DFT results

orthorhombic Ga2Te5 (digallium pentatelluride) [Cmc21, orthorhombic] by hybrid DFT (HSE06) => theoretical least direct gap with spin-orbit coupling 1.15 eV [experimental value: Ga2Te5 (I4/m): smallest direct gap 1.36 eV (film, optical absorption corrected for scattering)]
triclinic Li2IrO3 (lithium iridate) [P-1, triclinic] by DFT (r2SCAN) => theoretical least direct gap with spin-orbit coupling 0.52 eV [experimental value: Li2IrO3 (C2/m): band gap 0.34 eV (optical conductivity onset)]